* CdHg2Zn2S5 (R3m), in the MgHg2Zn2S5 lattice: DSH calculated direct gap Eg,dir 1.904 eV
* MnO (Cmc21): OFR2 calculated band-gap energy 0.17 eV [observed: MnO (Fm-3m): band gap = 3.6 eV]
* 6H-silicon carbide (P6_3mc), +1% biaxial strain in (10-10), no Poisson relaxation: r2SCAN+D4 strain energy Es 3.805 meV per atom, average in-plane stress (σxx + σyy)/2 (tensile > 0) 5.819 GPa
* AgCuIn2Te4 (I-42m), (001) in-plane biaxial strain of -2%: DFT (LDA) volume per atom 30.1 Å³ per atom
* Ta2PtAl3 (R-3m): rVV10 volume per atom 15.9 Å³ per atom
* cubic Heusler MnNi2Ga: r2SCAN+SOC DOS near EF (about ±0.2 eV) 0.668 states/eV per atom, largest atomic spin magnetic moment 3.743 μ_B, magnitude of the largest atomic orbital magnetic moment 0.029 μ_B [observed: ordered moment = 2.27 μB (for Mn, 230 K, Mn on Mn site)]
* Be3ZnSe4 (P-43m), at 7.5 GPa: DFT-HSE06 calculated direct gap Eg,dir 3.376 eV
* Hf3CB2 (I4/mmm): DFT-PBEsol ab-plane ρ × λ 8.724 10⁻¹⁶ Ω m², out-of-plane (c-axis) ρλ product 9.447 10⁻¹⁶ Ω m², Poisson's ratio (Hill) 0.248, longitudinal wave speed cL in a polycrystal 5.481 km/s, transverse acoustic velocity vT in polycrystalline form 3.173 km/s, Debye temperature derived from elastic moduli 444.2 K
* Y2LuAlO (P4/mmm): optB86b-vdW volume per atom 20.3 Å³ per atom
* HfCu (P4/nmm): SOGGA lowest zone-centre optic mode frequency (negative when imaginary) 124.7 1/cm
* Y2CN2O2 (P-3m1): DFT (LDA) (remark: doubtful: it includes the strain energy of another functional's geometry) E_f -2.46 eV/atom
* MgAl4As4Se (R3m): DFT-r2SCAN directional harmonic mean hole mass ⟨1/mh*⟩⁻¹ 0.363 m₀
* MgSn2Sb2 (Cmc21): DFT-r2SCAN bulk modulus K 29 GPa
* Sn2TiS3Se3 (P3m1): rVV10 E_f -0.65 eV/atom
* Ti4C3N (P4/mmm): DFT-PBEsol (remark: doubtful: two programs disagree under PBEsol) bulk modulus K 277 GPa
* CoPt3Ni4 (P4/mmm): MACE-MPA-0 (machine-learned potential) lowest zone-centre optic mode frequency (negative when imaginary) 56.85 1/cm
* HfTi2Fe (Immm): MACE-MPA-0 (machine-learned potential) bulk modulus K 139 GPa
* NbV3Fe4Sb4 (P-43m): HSEsol+SOC (remark: doubtful: it includes the strain energy of another functional's geometry) ΔE_mix vs. F-43m NbFeSb and F-43m VFeSb 12.38 meV per atom
* PbHOBr (P63mc): DFT-HSE06 crystallographic density Dx 6.162 g/cc, mean NN distance 1.841 Å, cell length a 4.228 Å, c 10.59 Å, average Pb-site bond length (3 nearest neighbors) 2.522 Å [observed: PbHOBr (rhombic (laurionite-type, bromolaurionite), Pnma): density = 6.721 g/cm³ (single crystal, 292 K, printed as specific gravity)]
* RhPdZnAl (P4mm), in the RhPdZnGa lattice: r2SCAN+D3(BJ)-ATM DOS near EF (about ±0.2 eV) 0.280 states/eV per atom, ⟨vF⟩ 6.417 10⁵ m/s, direction-averaged ωp 5.464 eV, ab-plane unscreened plasma frequency 5.853 eV, c-axis unscreened plasma energy 4.589 eV, direction-averaged ρλ 13.98 10⁻¹⁶ Ω m²
* cristobalite-like boron phosphate, at a pressure of 8 GPa: HSE03 calculated band-gap energy 9.71 eV
* Sc3Sb2Se (Immm), -1.2% uniaxial strain parallel to [100]: DFT-HSE06 volume per atom 23.4 Å³ per atom
* rubidium silicide (RbSi) (P3m1): vdW-DF-cx DOS near EF (about ±0.2 eV) 0.343 states/eV per atom, ⟨vF⟩ 3.744 10⁵ m/s
* Sn3TeSe8 (R-3m): rVV10 volume per atom 27.8 Å³ per atom